Ge3O8Si (Immm), (001) biaxial strain, ε = -3% by DFT (PBE) -> V/N 8.8 Å3/atom
GeSi3 (R3m) by PET-MAD-S 1.6 (machine-learned potential) -> V/N 20.8 Å3/atom
CaGaAl2As (P3m1) by PET-OMAD-S (machine-learned potential) -> V/N 21.3 Å3/atom
HfNZr (Cmmm) by PET-OMat-S (machine-learned potential) -> V/N 15.8 Å3/atom
InP, (001) biaxial strain, ε = -2% by Vashishta (force field) -> V/N 24.8 Å3/atom; vs measured: unstrained InP (F-43m): volume = 25.27 Å³/atom (diffraction)
Al3NPAs (P3m1), -2.4% biaxial strain in the (0001) plane by DFT (PBE) -> V/N 17.4 Å3/atom
fluorite CaF2, uniaxial [001] strain of +1% by r2SCAN+D3(BJ) -> V/N 13.4 Å3/atom; vs measured: unstrained CaF2 (Fm-3m): volume = 13.58 Å³/atom (diffraction)
PbZnSeTe (R3m) by PET-OMAD-S (machine-learned potential) -> V/N 25.2 Å3/atom
zinc-blende SnC (F-43m) by optB88-vdW -> V/N 16.8 Å3/atom
rhombohedral Al4C3 by WC -> V/N 11.6 Å3/atom; vs measured: volume = 11.42 Å³/atom (diffraction)
tetragonal CaTiO3 (I4/mcm) by rigid-ion Morse (force field) -> V/N 11.3 Å3/atom; vs measured: volume = 11.76 Å³/atom (298 K, diffraction)
K8SeTe3 (Pm-3m) by PBE+D3(BJ) -> V/N 42.2 Å3/atom